EuHBr (space group P4/nmm)
functional: r²SCAN
volume per atom: 20.8 Å3/atom

monoclinic Na₃Fe₂SbO₆ (space group C2/m, monoclinic)
functional: r2SCAN+U
volume per atom: 11.4 Å3/atom
measured: volume 11.28 Å³/atom (298 K, diffraction)

In4SnS8 (space group R3m)
functional: r²SCAN
volume per atom: 23.8 Å3/atom

tetragonal ZnSnP₂ (space group P4̄m2, tetragonal)
functional: r²SCAN
volume per atom: 22.6 Å3/atom

trigonal LaCoRuO₆ (space group P312, trigonal)
functional: r2SCAN+U
volume per atom: 12.5 Å3/atom

triclinic Sb₂S₃ (space group P1̄, triclinic)
functional: r2SCAN+rVV10
volume per atom: 28.0 Å3/atom
measured: Sb2S3 (Pnma): volume 24.36 Å³/atom (diffraction)

monoclinic AgRh(SO₄)₂ (space group C2/m, monoclinic)
functional: r²SCAN
volume per atom: 12.4 Å3/atom

orthorhombic Sn₂(PO₄)Cl (space group Ama2, orthorhombic)
functional: r²SCAN
volume per atom: 17.9 Å3/atom
measured: volume 17.37 Å³/atom (diffraction)

rhombohedral BaPbF₆ (space group R3̄m, rhombohedral)
functional: r²SCAN
volume per atom: 15.8 Å3/atom
measured: volume 15.08 Å³/atom (diffraction)

KGe3TaO9 (space group P-6c2)
functional: r²SCAN
volume per atom: 15.4 Å3/atom
measured: volume 15.25 Å³/atom (diffraction)

rhombohedral FeInF₆ (space group R3̄, rhombohedral)
functional: r2SCAN+U
volume per atom: 13.6 Å3/atom

tetragonal TaP (space group I4₁md, tetragonal)
functional: r²SCAN
volume per atom: 15.7 Å3/atom

half-Heusler YbPtSb
functional: r²SCAN
volume per atom: 23.6 Å3/atom

orthorhombic Sr₂HfS₄ (space group Pbam, orthorhombic)
functional: r2SCAN+rVV10
volume per atom: 24.6 Å3/atom

monoclinic La₂YB₁₀O₁₉ (space group C2, monoclinic)
functional: r²SCAN
volume per atom: 10.4 Å3/atom

rhombohedral CsGeCl3 (space group R3m)
functional: r2SCAN+rVV10
volume per atom: 30.8 Å3/atom

melilite-type Nd₂Be₂SiO₇
functional: r²SCAN
volume per atom: 11.3 Å3/atom
measured: volume 11.31 Å³/atom (diffraction)

monoclinic Ba(O₂)₂ (space group C2/c, monoclinic)
functional: r²SCAN
volume per atom: 14.4 Å3/atom

cubic Ga₄BiAs₃ (space group P4̄3m, cubic)
functional: r2SCAN+rVV10
volume per atom: 24.6 Å3/atom

monoclinic SrMgB₂O₅ (space group P2₁/c, monoclinic)
functional: r²SCAN
volume per atom: 11.2 Å3/atom

rhombohedral NaScS₂ (space group R3̄m, rhombohedral)
functional: r²SCAN
volume per atom: 20.1 Å3/atom

triclinic Ba₂GaHP₄O₁₄ (space group P1̄, triclinic)
functional: r²SCAN
volume per atom: 12.6 Å3/atom
measured: volume 12.57 Å³/atom (295 K, diffraction)

trigonal SrMgNiF₆ (space group P3̄1c, trigonal)
functional: r2SCAN+U
volume per atom: 13.8 Å3/atom

tetragonal CsRu₂As₂ (space group I4/mmm, tetragonal)
functional: r²SCAN
volume per atom: 24.3 Å3/atom